First-principles data

With r2SCAN+rVV10, we obtain for MgIn10Se10S6 in R-3m a formation energy per atom of -0.75 eV per atom.
With a Pourbaix diagram (r2SCAN, with tabulated energies of ions and oxides), we obtain for La3Sb2Se3 in P4/nmm (pH: 7) an energy above the Pourbaix hull at pH = 7 and E = 0 V of 0.65 eV per atom, a fraction of non-O, non-H atoms dissolved or released as gas at pH 7 and 0 V of 38 % and a V(O-containing solid products)/V(parent) at pH 7, E = 0 V of 0.0.
With r2SCAN, we obtain for La6Cu5Sb9 in I-4 (no spin) a volume of 25.6 Å³/atom.
With r2SCAN, we obtain for ThAl4C4 in P2/m a shear modulus G of 91 GPa and a Young's modulus (Y) of 225 GPa.
With PET-MAD corrected by r2SCAN+rVV10, by classical dynamics, we obtain for Ba3TaF11 in Fmmm (element: F, temperature: 800, vacancies: 0) a log D_tr (or upper bound) for F in the ideal lattice from DFT-corrected MLIP MD at T = 800 K of -6.32 cm²/s, a log₁₀ σ_F (ionic, 800 K, perfect crystal, value or upper limit) of -1.30 log₁₀ of S/cm and an E_a for F diffusion (perfect lattice, DFT-corrected MLIP-MD) of 0.48 eV.
With r2SCAN, we obtain for Ba2O(O2) in Pbcn a formation energy per atom of -2.27 eV per atom.
Calculations on Li2B6O9F2 in Cc with r2SCAN yield a volume of 10.3 Å³/atom.
With r2SCAN, we obtain for Y12Ga3O5 in Ia-3d a largest local moment of 0.09 Bohr magnetons, a saturation magnetization of 0.00 T and a spin polarization ratio at the Fermi energy (absolute value) of 0.00 %.
Calculations on an As_Se center in KTlSe2 in I4/mcm with r2SCAN, against HSE06's band edges yield a depth of the donor charge transition level from the CBM of 0.73 eV, an acceptor charge transition level referenced to the VBM of 1.28 eV, an ionisation energy of the defect's deepest level with respect to the closer band edge of 0.73 eV, an acceptor-related emission peak energy of 0.97 eV and a classical capture barrier of 0.75 eV.
With r2SCAN, we obtain for Ni2GeTe in P3m1 a bulk modulus of 87 GPa.
Calculations on the (101) FeGe surface in P4/mmm with r2SCAN yield a work function φ of 4.25 eV.
With r2SCAN, we obtain for Pd5PtSnSi2 in P212121 a shear modulus G of 37 GPa and a Young's modulus (Y) of 103 GPa.
With r2SCAN, we obtain for ScAgSi in F-43m a formation energy per atom of -0.39 eV per atom.
With r2SCAN+U, we obtain for FeTi6GeO16 in Pmmn a volume of 10.3 Å³/atom.
With RPBE, we obtain for the (102) surface of CoNiPt2 in P4/mmm a DFT-RPBE adsorption energy E_ad of molecularly adsorbed H2O of -0.15 eV.
With r2SCAN+rVV10, we obtain for CuMnP2S6 in C2 a largest local moment of 4.17 Bohr magnetons, a saturation magnetization of 0.00 T and an energy gain of the FM state over the most stable alternative spin configuration of -12 meV per magnetic atom.